DFT results

In experiments on CoP3 (Im-3), the bulk modulus is 152 GPa (skutterudite).
Task: estimate the B3LYP result for skutterudite CoP3.
Answer: incompressibility 133 GPa

In experiments on NaSi3BO8 (P-1), the bulk modulus is 68.7 GPa (triclinic feldspar, B ordered in T1o, high-pressure powder X-ray diffraction).
Q: What does PET-MAD, Reuss's bound at 300 K, on a structure that the potential relaxed and DFT didn't give for NaSi3BO8 in P-1, No. 2?
A: The incompressibility is 64 GPa.

When MoSe2 (P63/mmc) is measured, the bulk modulus is 45.7 GPa.
Q: What does r2SCAN0, Reuss's bound, as under hydrostatic pressure give for 2H-MoSe2 in P6_3/mmc, No. 194?
A: The incompressibility is 17 GPa.

Experimentally, ZrSiS (P4/nmm) has a bulk modulus of 141 GPa (tetragonal PbFCl-type, high-pressure synchrotron XRD).
Task: estimate the RPA result for ZrSiS in P4/nmm, No. 129 (based on the r2SCAN crystal structure).
Answer: incompressibility 141 GPa

When ZnGeP2 (I-42d) is measured, the bulk modulus is 79 GPa (energy-dispersive x-ray diffraction in a diamond anvil cell).
Task: estimate the r2SCAN, under hydrostatic pressure result for chalcopyrite ZnGeP2.
Answer: incompressibility 84 GPa

Experimentally, CrOCl (Pmmn) has a bulk modulus of 29 GPa (orthorhombic FeOCl-type layered ambient phase, single crystal, single-crystal x-ray diffraction in diamond anvil cell).
Q: What does vdW-DF3-opt2 give for CrOCl in Pmmn, No. 59?
A: The incompressibility is 46 GPa.

As measured, SnSe (Pnma) has a bulk modulus of 31.1 GPa (alpha-SnSe, GeS type, orthorhombic Pnma, synchrotron powder XRD in DAC).
Task: estimate the BLYP result for orthorhombic SnSe in Pnma, No. 62 (remark: it relaxed far from the starting structure).
Answer: incompressibility 5 GPa

Experimentally, RbBH4 (Fm-3m) has a bulk modulus of 14.5 GPa.
Task: estimate the optB88-vdW result for cubic RbBH4 in F-43m, No. 216.
Answer: incompressibility 16 GPa

In experiments on Bi12SiO20 (I23), the bulk modulus is 63 GPa (powder, synchrotron X-ray diffraction under pressure).
Q: What does BEEF-vdW give for sillenite Bi12SiO20?
A: The incompressibility is 51 GPa.

Task: estimate the r2SCAN+D4 result for monoclinic Cu2GeS3.
Answer: incompressibility 85 GPa

As measured, NH4Cl (solid, Pm-3m) has a bulk modulus of 19.7 GPa.
Task: estimate the revPBE+D3 result for NH4Cl in P-43m, No. 215.
Answer: incompressibility 27 GPa

Experimentally, Y3Ga5O12 (Ia-3d) has a bulk modulus of 175 GPa (garnet, single crystal, from measured elastic constants, Brillouin scattering).
Task: estimate the revPBE result for Y3Ga5O12 in Ia-3d.
Answer: incompressibility 144 GPa

Q: What does r2SCANh give for Na3Li(SO4)2·6H2O in R3c?
A: The incompressibility is 34 GPa.

Task: estimate the LDA result for Sr2Co2O5 in Ima2.
Answer: incompressibility 128 GPa

In experiments on HfB2O5 (P21/c), the bulk modulus is 223 GPa (single crystal, synchrotron single-crystal X-ray diffraction in a diamond anvil cell).
Task: estimate the B3LYP result for HfB2O5 in P2_1/c, No. 14.
Answer: incompressibility 230 GPa

In the lab, CsI (Pm-3m) shows a bulk modulus of 12.47 GPa (CsCl structure, Murnaghan fit to 45 kbar, piston displacement compression).
Task: estimate the r2SCAN+D3 result for CsCl-type CsI in Pm-3m, No. 221.
Answer: incompressibility 13 GPa

Experiment gives Na2S (Fm-3m) a bulk modulus of 49.4 GPa (antifluorite, isothermal, literature value used as model input).
Q: What does HSE06 give for cubic Na2S?
A: The incompressibility is 30 GPa.

Measurements on BaMoO4 (I41/a) find a bulk modulus of 56 GPa (scheelite, high-pressure synchrotron powder X-ray diffraction).
Q: What does r2SCAN, Reuss's bound at 300 K give for scheelite-type BaMoO4?
A: The incompressibility is 60 GPa.

In experiments on CuWO4 (P-1), the bulk modulus is 139 GPa (triclinic cuproscheelite, high-pressure powder x-ray diffraction).
Task: estimate the r2SCAN+rVV10, Reuss's bound, as under hydrostatic pressure result for triclinic CuWO4.
Answer: incompressibility 108 GPa

Experiment gives Cs2AgBiBr6 (Fm-3m) a bulk modulus of 27.3 GPa.
Q: What does r2SCAN+rVV10 give for Cs2AgBiBr6 in Fm-3m, No. 225?
A: The incompressibility is 28 GPa.

In experiments on WC (P-6m2), the bulk modulus is 421 GPa.
Task: estimate the PBE result for hexagonal WC in P-6m2, No. 187.
Answer: incompressibility 386 GPa

Experiment gives LiGdF4 (I41/a) a bulk modulus of 76 GPa (Birch-Murnaghan fit).
Task: estimate the HSEsol result for LiGdF4 in I41/a.
Answer: incompressibility 85 GPa

Task: estimate the PBE, Reuss's bound, as under hydrostatic pressure result for antigorite m = 17 (Mg48Si34O85(OH)62).
Answer: incompressibility 47 GPa

Experimentally, Ba2YCu4O8 (Cmmm) has a bulk modulus of 120 GPa (adiabatic).
Q: What does r2SCAN+D3, Reuss's bound, as under hydrostatic pressure give for Ba2YCu4O8 in Cmmm, No. 65?
A: The incompressibility is 118 GPa.

Q: What does r2SCAN0 give for langasite-type Ca3Ga3TaSi2O14?
A: The incompressibility is 118 GPa.

As measured, YbTe (Fm-3m) has a bulk modulus of 46 GPa (298 K).
Task: estimate the BLYP result for YbTe in Fm-3m.
Answer: incompressibility 33 GPa

In experiments on Sc2O3 (Ia-3), the bulk modulus is 154 GPa.
Q: What does vdW-DF3-opt2 give for cubic Sc2O3?
A: The incompressibility is 177 GPa.

Experimentally, TiBe12 (I4/mmm) has a bulk modulus of 123 GPa.
Task: estimate the r2SCANh result for TiBe12 in I4/mmm, No. 139.
Answer: incompressibility 131 GPa

Q: What does BLYP give for YAB (YAl3(BO3)4)?
A: The incompressibility is 178 GPa.

Measurements on TiOCl (Pmmn) find a bulk modulus of 31 GPa (orthorhombic layered oxyhalide, ambient-pressure phase, 300 K, synchrotron x-ray powder diffraction).
Task: estimate the r2SCANh, Reuss's bound, as under hydrostatic pressure result for TiOCl in Pmmn, No. 59.
Answer: incompressibility 14 GPa

Measurements on IrAs3 (Im-3) find a bulk modulus of 150 GPa (skutterudite).
Task: estimate the BLYP result for skutterudite IrAs3.
Answer: incompressibility 107 GPa

Q: What does rVV10 give for LaPdBi in F-43m, No. 216?
A: The incompressibility is 69 GPa.